Calculated properties

According to r2SCAN meta-GGA, VTi3C2Sb2 in P3m1, #156 has a volume of 14.6 Å³/atom.

According to r2SCANh, Cu24AsP7Se16S16 in Cm, #8 has a volume of 18.8 Å³/atom.

At the r2SCANh level, brownmillerite-type In2Sr2O5 shows a volume of 15.5 Å³/atom. Experimentally, it has a volume of 15.46 Å³/atom (diffraction).

At the r2SCAN meta-GGA level, MoCd15Hg16O16Se16 in P1, #1 shows a volume of 21.7 Å³/atom.

According to HSE06 hybrid DFT, Mg4Se3S in R3m has a volume of 25.5 Å³/atom.

At the r2SCAN meta-GGA level, KTa2Nb2O6 in P4/mmm shows a volume of 12.8 Å³/atom.

At the r2SCAN+rVV10 level, NbSi in Pnma, #62 shows a volume of 15.3 Å³/atom.

According to r2SCAN+rVV10, Zn2SiSe4 in I-4, #82 has a volume of 22.8 Å³/atom.

According to DFT (PBEsol), MgLa3N in Pm-3m, #221 has a volume of 26.5 Å³/atom.

According to r2SCAN meta-GGA, CoV6Si in Pm-3, #200 has a volume of 12.6 Å³/atom.

According to r2SCAN meta-GGA, Fe9ZrHf2 in R-3m, #166 has a volume of 14.0 Å³/atom.

According to r2SCAN meta-GGA, RbBS2 in R-3c, #167 has a volume of 27.6 Å³/atom. Experiment gives it a volume of 26.48 Å³/atom (diffraction).

At the r2SCAN meta-GGA level, BaMg9Rh2 in I41/amd shows a volume of 22.3 Å³/atom.

According to HSE06 hybrid DFT, MgTbCsTe3 in Cmcm, #63 has a volume of 38.7 Å³/atom.

According to r2SCAN meta-GGA, Sc2BiS in R-3m has a volume of 21.9 Å³/atom.

According to r2SCAN+rVV10, HgPrCsSe3 in Cmcm, #63 has a volume of 32.5 Å³/atom. Measurements on HgPrCsSe3 (Cmcm) find a volume of 31.99 Å³/atom (153 K, diffraction).

At the r2SCAN meta-GGA level, Rh15MnCo8S32 in R-3m, #166 shows a volume of 16.9 Å³/atom.

At the r2SCAN meta-GGA level, Bi7Ga16MoS32 in I4 shows a volume of 24.6 Å³/atom.

At the r2SCAN meta-GGA level, Ga4PdHo in Cmcm, #63 shows a volume of 17.8 Å³/atom.

At the r2SCAN meta-GGA level, Pd15MnMg4 in P4/mmm, #123 shows a volume of 15.1 Å³/atom.

At the r2SCAN meta-GGA level, Zn4Rh2Li3 in P-3m1, #164 shows a volume of 13.4 Å³/atom.

According to rev-vdW-DF2, Pd3Te2 in Cmcm, #63 has a volume of 19.8 Å³/atom.

At the DFT-LDA level, Ni3Ca in R-3m, #166 shows a volume of 13.3 Å³/atom.

According to r2SCAN meta-GGA, PbTl5 in Cmmm, #65 has a volume of 30.2 Å³/atom.